Calculations on the (0001) face of hexagonal K2Sc6Te9 (space group No. 193) with r²SCAN+rVV10 yield a specific surface energy of 0.35 J/m^2.

With DFT-r2SCAN, we obtain for CdUO4 (space group Cmmm) a shear modulus of elasticity of 44 GPa and a Young's modulus (Y) of 120 GPa.

Calculations on half-Heusler MgAuSn (space group No. 216) with DFT-r2SCAN yield an E_form of -0.47 eV per atom.

With DFT-r2SCAN, we obtain for ScPdAl (space group Pnma) a ρ of 5.62 g cm⁻³, an atomization energy per atom of 4.80 eV per atom and a density of states at the Fermi level of 0.446 per eV per atom.

Calculations on hexagonal MnPd3 (space group No. 194) with DFT-r2SCAN yield a ρ of 10.37 g cm⁻³, an energy relative to competing phases of 23 meV/atom, an atomization energy per atom of 4.22 eV per atom and a density of states at the Fermi level of 0.81 per eV per atom.

Calculations on the (10-12) face of trigonal Al(NH3)PO4 (space group No. 143) with r²SCAN+D4 yield a specific surface energy of 0.89 J/m^2.

Calculations on rhombohedral Hg (space group No. 166) with DFT-r2SCAN yield an average volume per atom of 27.0 Å³ per atom. In experiments on it, the volume is 23.35 Å³/atom (diffraction).

Calculations on the (100) face of monoclinic SnTa4Nb4O21 (space group No. 13) with DFT-r2SCAN yield an ionization potential (IP) of 6.45 eV.

Calculations on tetragonal Be3WN4 (space group No. 121) with G0W0@r²SCAN (with r²SCAN's spin-orbit coupling added) yield a minimum vertical band gap from one-shot GW with spin-orbit coupling of 4.72 eV and a calculated Eg,dir − Eg (G0W0+SOC) of 0.15 eV.

With DFT-HSE06, we obtain for monoclinic Ca4Ga7AlO16 (space group No. 6) a calculated band gap Eg of 5.25 eV.

With r²SCAN+rVV10, we obtain for cubic PdAs2 (space group No. 205) an E_form of -0.36 eV per atom.

With DFT-r2SCAN, we obtain for the (001) face of tetragonal Sr4Ru7P8 (space group No. 131) a specific surface energy of 0.84 J/m^2.

With DFT-r2SCAN, we obtain for rhombohedral Mg2Cu3Ga (space group No. 166) an E_form of -0.23 eV per atom.

Calculations on trigonal Pt4CuB2 (space group No. 164) with DFT-r2SCAN yield a ρ of 16.14 g cm⁻³, an energy relative to competing phases of 105 meV/atom, an atomization energy per atom of 5.73 eV per atom and a density of states at the Fermi level of 0.56 per eV per atom.

Calculations on the (101) face of monoclinic LiWO3 (space group No. 14) (against: TiO2) with r²SCAN+rVV10 (remark: about 0.7 eV less on a face of like energy) yield a depth of the valence band maximum below the vacuum level in semilocal DFT of 5.19 eV and a semi-local DFT electron affinity (EA) of 4.12 eV.

With DFT-r2SCAN, we obtain for LaSc2O4 (space group Cmcm) an E_form of -3.57 eV per atom.